{"compound": "CoNiGeSi3", "system": "(11-20) film, about 8 Å thick", "method": "DFT (LDA)", "E_vac − EF [eV]": 4.97}
{"compound": "ordered Mg0.5Hg0.5Se(11-20) surface", "space_group": "R3m", "system": "film 8.6 angstroms in thickness", "method": "DFT-PBEsol", "ionisation energy [eV]": 5.83}
{"compound": "W", "space_group": "Im-3m", "system": "neutral C interstitial, 32-atom cell, from the pure elements", "method": "revTPSS", "remark": "doubtful: it includes the strain energy of another functional's geometry", "ΔEf [eV]": 1.72}
{"compound": "BN (boron nitride)", "space_group": "P-6m2", "system": "2D sheet, 2 ML", "method": "DFT-HSE06", "calculated minimum direct energy gap [eV]": 5.899, "lab value": "BN (hexagonal (layered), P63/mmc): smallest direct gap = 6.42 eV (film, 300 K, photocurrent excitation spectroscopy)"}
{"compound": "Al1 Co2 Ni1", "space_group": "I4/mmm", "system": "Cd at the Al position (Cd_Al), 20% Cd doping", "method": "DFT-PBE", "density of states within about 0.4 eV of the Fermi energy [states/eV per atom]": 1.137, "spin polarization near the Fermi level [%]": -67.25, "total magnetic moment per cell [Bohr magnetons]": 16.44, "largest local magnetic moment (spin contribution) [Bohr magnetons]": 1.505}
{"compound": "Hf2 S6 Zr1", "space_group": "R-3", "system": "2D sheet, 1 layer thick", "method": "PBE+D3(BJ)", "calculated minimum direct energy gap [eV]": 1.724}
{"compound": "Ga3N2P", "space_group": "P63mc", "system": "C substituting for N (site 1 of 2), 8.33% C", "method": "DFT-PBEsol", "a [Å]": 3.365, "c-axis lattice parameter [Å]": 17.09, "average nearest-neighbor distance at the 4-coordinate dopant site [Å]": 1.986, "ΔV_atom/V_atom [%]": -0.101}
{"compound": "ordered In0.75Ga0.25Se", "space_group": "Cm", "method": "SevenNet-0+D3(BJ) (machine-learned potential)", "frequency of the lowest Γ-point optical mode (negative values denote imaginary frequencies) [1/cm]": 31.98}
{"compound": "Hf3ZrC2Si2", "space_group": "Pm", "method": "DFT-PBE", "remark": "doubtful: it includes the strain energy of another functional's geometry", "E_mix (ref. Zr2CSi and Hf2CSi, both Pmc21) [meV atom⁻¹]": -7.773}
{"compound": "ordered Zr0.5Ti0.5Si(100) surface", "space_group": "Pmn21", "system": "film 3.7 angstroms in thickness", "method": "DFT-PBE", "nearest-neighbor distance averaged over all atoms [Å]": 2.522, "separation of the film's two opposite outermost atomic planes [Å]": 2.112, "shortest interatomic distance [Å]": 2.409}
{"compound": "C2 Ta1 V1", "space_group": "R-3m", "system": "Pb at the Ta position (Pb_Ta), 1 out of 7", "method": "DFT-PBEsol", "energy of substitution [eV]": 8.46}
{"compound": "Cl1 N1 Os2 P2(010) surface", "space_group": "Pc", "system": "film 16.8 angstroms in thickness", "method": "DFT (LDA)", "nearest-neighbor distance averaged over all atoms [Å]": 2.062, "separation of the film's two opposite outermost atomic planes [Å]": 17.46, "shortest interatomic distance [Å]": 1.700}
{"compound": "Co1 Fe4 Ni3", "space_group": "Cmmm", "system": "Pt at the Ni position (Pt_Ni) (site 3 of 3), 8.33% Pt doping", "method": "DFT-PBEsol", "a [Å]": 5.001, "b lattice parameter [Å]": 6.995, "c-axis lattice parameter [Å]": 5.005, "average nearest-neighbor distance at the 12-coordinate dopant site [Å]": 2.547, "ΔV_atom/V_atom [%]": 1.729}
{"compound": "kawazulite (Bi2Te2Se)", "system": "2D sheet, 1 layer thick", "method": "HSEsol", "E_vac − E_CBM [eV]": 4.58}
{"compound": "L12 Pt3Cd", "method": "DFT-PBEsol", "density of states within about 0.4 eV of the Fermi energy [states/eV per atom]": 0.800}
{"compound": "CsGeBr2Cl", "space_group": "Cm", "method": "DFT-r2SCAN", "volume [Å3/atom]": 35.0}
{"compound": "Al1 Cu2 In1 O4", "space_group": "P-1", "system": "Zn at the Al position (Zn_Al), 1 out of 4", "method": "MACE-MPA-0+D3(BJ) (machine-learned potential)", "energy of substitution [eV]": 3.85}
{"compound": "Al2 Ga2 Ge1 O8", "space_group": "C2/m", "system": "neutral Ga-on-Al antisite defect (Ga_Al), supercell of 26 atoms", "method": "DFT (LDA)", "calculated widest DOS gap near the Fermi level EF [eV]": 2.916, "calculated HOMO-LUMO gap [eV]": 2.916}
{"compound": "α-SnS", "space_group": "Pnma", "system": "(110) surface, 3.8 Å film", "method": "DFT-PBE", "calculated minimum direct energy gap [eV]": 1.139, "lab value": "bulk SnS (orthorhombic, Pnma): smallest direct gap = 1.3 eV"}
{"compound": "face-centered cubic titanium(110) surface", "system": "film 7.2 angstroms in thickness", "method": "PW91", "E_vac − EF [eV]": 3.35, "lab value": "Ti (P63/mmc): work function = 4.33 eV (approximate)"}
{"compound": "zinc-blende aluminum arsenide(110) surface", "space_group": "F-43m", "system": "film 16.1 angstroms in thickness", "method": "HSE06@PBE", "E_vac − E_CBM [eV]": 4.03, "lab value": "AlAs (zincblende, F-43m): electron affinity = 3.51 eV (298 K)"}
{"compound": "Cs2AuCuO2", "space_group": "C2/m", "method": "DFT-r2SCAN", "volume [Å3/atom]": 28.2}
{"compound": "C4 Nb1 Si3", "space_group": "P3m1", "system": "neutral Si-on-Nb antisite defect (Si_Nb), pure-element reservoirs, 32-atom supercell", "method": "DFT-PBE", "remark": "doubtful: it includes the strain energy of another functional's geometry", "ΔEf [eV]": -0.85}
{"compound": "ordered SnS0.5Se1.5", "space_group": "Pc", "system": "2D sheet, 1 layer thick", "method": "r2SCAN+D3(BJ)", "remark": "doubtful", "ionisation energy [eV]": 6.40}
{"compound": "ZnO (zinc oxide)", "space_group": "P42/mnm", "system": "neutral O self-interstitial (O_i), biaxial ε∥ = +3% on (001), 32 atoms/cell", "method": "HSE06+D4", "calculated widest DOS gap near the Fermi level EF [eV]": 2.632, "calculated HOMO-LUMO gap [eV]": 2.632, "lab value": "undoped ZnO (phase not stated): band gap = 3.2 eV (near room temperature)"}
{"compound": "B4 magnesium oxide", "system": "neutral Mg self-interstitial (Mg_i), supercell of 36 atoms", "method": "DFT-r2SCAN", "calculated widest DOS gap near the Fermi level EF [eV]": 3.855, "calculated HOMO-LUMO gap [eV]": 0.000, "lab value": "undoped MgO (rock-salt, Fm-3m): band gap = 7.8 eV (approximate)"}
{"compound": "HfZrBr7Cl", "space_group": "P1", "method": "PET-MAD-S 1.6+D3(BJ) (machine-learned potential)", "volume [Å3/atom]": 31.7}
{"compound": "Ta1 W2(001) surface", "space_group": "Fmmm", "system": "film 6.8 angstroms in thickness", "method": "DFT-PBEsol", "density of states within about 0.2 eV of the Fermi energy [states/eV per atom]": 0.923}
{"compound": "wolframite-type scandium tantalate", "method": "MACE-MPA-0 (machine-learned potential)", "formation enthalpy [eV per atom]": -3.37}
{"compound": "SrSi2 (strontium disilicide)", "system": "film, in (001) orientation,, thickness of about 8 Å, with substitution of the outermost Si by Ge", "method": "DFT-HSE06", "calculated bandgap [eV]": 0.00}
{"compound": "ordered InP0.8As0.2", "space_group": "Cm", "system": "S at the P position (S_P) (site 3 of 4), 1 out of 12", "method": "PET-OMat-S (machine-learned potential)", "energy of substitution [eV]": -0.41}
{"compound": "galena (PbS)", "space_group": "Fm-3m", "method": "B3PW91", "calculated bandgap [eV]": 1.53, "lab value": "band gap = 0.42 eV (NaCl type)"}